Calculated properties

PBEsol predicts that Pt$_{3}$CuAl$_{2}$ (P3m1) (biaxially strained by +1.2% in the (0001) plane) has a N(E) within ~0.2 eV of E$_{F}$ of 0.488 states/eV per atom, an energy relative to the unstrained structure of 3.564 meV per atom and an average in-plane stress (tensile positive) of 3.152 GPa. HSE06 gives SiGe$_{3}$O$_{8}$ (P1) a calculated electronic band gap of 5.96 eV. PBEsol predicts that Au$_{2}$AgSi (R$\bar{3}$m) has a direction-averaged ρλ of 9.985 10⁻¹⁶ Ω m², a (ρλ)_ab of 9.689 10⁻¹⁶ Ω m², an out-of-plane (c-axis) ρλ product of 10.64 10⁻¹⁶ Ω m², a ν$_{H}$ of 0.417, a longitudinal wave speed c$_{L}$ in a polycrystal of 3.457 km s⁻¹ and a polycrystalline transverse sound velocity of 1.305 km s⁻¹. r2SCAN gives NaScBi2O6 (R3) (-3% biaxial strain in the (0001) plane) an energy relative to the unstrained structure of 17.64 meV per atom and an average in-plane stress (tensile positive) of -6.774 GPa. PET-OMAD-S (machine-learned potential) gives CdPbP$_{2}$ (I$\bar{4}$2d) a bulk elastic modulus of 55 GPa. r2SCAN gives Zn$_{4}$STe$_{3}$ (I$\bar{4}$2m) a mean electronic dielectric constant ε$_{∞}$ of 7.354 and a n$_{∞}$ (orientational average) of 2.712. PBEsol predicts that CaNi$_{2}$As$_{2}$ (P$\bar{3}$m1) has an average volume per atom of 17.5 Å3/atom. rev-vdW-DF2 predicts that ZrTiTe$_{4}$ (P2/m) (+1.8% shear deformation between [010] and [100]) (remark: doubtful) has a N(E) within ~0.2 eV of E$_{F}$ of 0.370 states/eV per atom. HSE06 predicts that Sc2HfN (Immm) has an average volume per atom of 18.2 Å3/atom. PET-OMAD-S (machine-learned potential) predicts that Ge$_{2}$BO$_{3}$Br (P321) has a VRH shear modulus G of 19.39 GPa, a Hill-averaged Young's modulus of 50.64 GPa, an elastic stiffness constant C$_{11}$ of 98.61 GPa, an elastic stiffness constant C$_{12}$ of 59.85 GPa, an elastic stiffness constant C$_{13}$ of 15.60 GPa and an elastic stiffness constant C$_{33}$ of 52.46 GPa. r2SCAN predicts that Sr$_{2}$V$_{2}$O$_{7}$ (C2/m) has an average volume per atom of 16.4 Å3/atom. As measured, Sr2V2O7 (P41) has a volume of 14.50 Å³/atom (diffraction). WC gives Lu$_{2}$HfN$_{3}$ (P$\bar{3}$m1) (remark: doubtful: it includes the strain energy of another functional's geometry) a formation energy from the elements of -2.22 eV per atom. GLLB-SC gives ScAl3N4 (Amm2) (at 10 GPa) a calculated minimum direct energy gap of 5.642 eV. MACE-MPA-0 (machine-learned potential) gives Na$_{2}$BaO$_{2}$ (P$\bar{3}$m1) (remark: without LO-TO splitting) a highest-frequency Γ mode without LO–TO splitting of 353 1/cm. PBEsol+DMFT predicts that TiVPd2Si4 (P4/mmm) has a calculated electronic band gap of 0.00 eV. r2SCAN gives IrCuGa$_{4}$ (P4/mmm) an average volume per atom of 16.5 Å3/atom.